Computed values

compound; space group; case; theory; remark; calculated band gap [eV]; experiment
Na2In2GeS6; Cc, no. 9; geometry from r2SCAN plus rVV10 nonlocal correlation; QSGW with the vertex; -; 4.31; band gap = 3.17 eV (powder, 298 K, UV-vis diffuse reflectance)
Er2CdS4; Fd-3m, no. 227; at the r2SCAN geometry; PBE0; 4f levels left out; 2.78; band gap = 1.8 eV (spinel)